Computed values

* BeGa₂S₄ (space group #62): r²SCANh computed energy gap 3.07 eV
* lithium holmium fluoride (LiHoF₄) (space group #88): r²SCAN+rVV10 formation energy per atom -4.14 eV per atom
* La₂YZr₂Si₄ (space group #7): DFT (r2SCAN) net spin moment 0.22 μB per atom
* AgF2 (space group P42/mnm): DFT (r2SCAN) atomic volume 14.6 A^3/atom; vs expt.: AgF2 (Pbca): volume 13.80 Å³/atom (diffraction)
* Ba₈(O₂)₉ (space group #71): DFT (r2SCAN) atomic volume 16.4 A^3/atom
* lithium iron(III) oxide (LiFeO₂) (space group #122), transition: Néel: r²SCAN linear response, mean field mean-field Néel temperature T_N from linear-response theory 1410 K
* Fe(CN)₂ (space group #162): DFT (r2SCAN) computed minimum direct band gap 1.08 eV
* CoSiSe (space group P21/c): DFT (r2SCAN) computed minimum direct band gap 0.94 eV
* PbFCl-type strontium fluoroiodide: rev-vdW-DF2 computed minimum vertical gap of the isolated monolayer minus its band gap 0.05 eV, ionisation energy of a free-standing layer 6.88 eV, vacuum potential step across an isolated monolayer 0.00 eV, computed band gap increase from bulk to freestanding monolayer 0.17 eV, areal magnetization of an isolated monolayer 0 μB per nm²
* C₅H₃NI₂ (space group #42): hybrid DFT (HSE06) computed minimum direct band gap 4.43 eV
* rutile-type zinc fluoride, nonmagnetic calculation: r²SCAN+U D_calc 4.96 g/cm³; vs expt.: ZnF2 (rutile, P42/mnm): density 4.95 g/cm³ (296 K, X-ray density)
* YCuS₂ (space group #14): DFT (r2SCAN) bulk modulus 87 GPa
* α-lead fluoride (space group #62): PBE0 computed energy gap 6.39 eV; vs expt.: PbF2 (Fm-3m): band gap 5.84 eV (298 K, reflectance)
* NaBaInAs2 (space group I-4m2): hybrid DFT (HSE06) computed minimum direct band gap 0.29 eV
* NaBa₂RhO₆ (space group #44): DFT (r2SCAN) computed energy gap 0.56 eV
* Li₂HfN₂ (space group #164): DFT (r2SCAN) formation energy per atom -1.36 eV per atom
* Ba2BiSbO6 (space group R-3): r²SCANh atomic volume 15.6 A^3/atom; vs expt.: volume 15.66 Å³/atom (diffraction)
* RaMgCl₄ (space group #88): r²SCAN+rVV10 D_calc 3.65 g/cm³, energy relative to competing phases 43 meV per atom, cohesion energy 4.01 eV per atom
* MgCo2Ga (space group Fm-3m): DFT (r2SCAN) D_calc 7.27 g/cm³, cohesion energy 3.48 eV per atom
* Li₂MnTiO₄ (space group #119): r²SCAN+U net spin moment 0.00 μB per atom
* Cs2I3 (space group P4/mmm): r²SCAN+rVV10 atomic volume 49.6 A^3/atom
* Lu₂NbO₅(OH) (space group #1): DFT (r2SCAN) formation energy per atom -3.16 eV per atom
* copper nickel tin sulfide (Cu₂NiSnS₄) (space group #5), double counting: fixed, kelvin: 600: PBEsol+DMFT at 600 K with a fixed double counting relative DMFT spectral weight of the magnetic ions at the poorer gap edge (taken as 0 for no gap or a gap set by a wide band) 0.0 %
* MnAlSi (space group #129), double counting: fixed, kelvin: 600: PBEsol+DMFT at 600 K with a fixed double counting, paramagnetic DMFT gap in the paramagnetic phase 0.3 eV, maximum persistent local magnetic moment along one axis in the paramagnetic state (DMFT) 0.1 μB, highest DMFT-calculated instantaneous local moment along the quantization axis 1.74 μB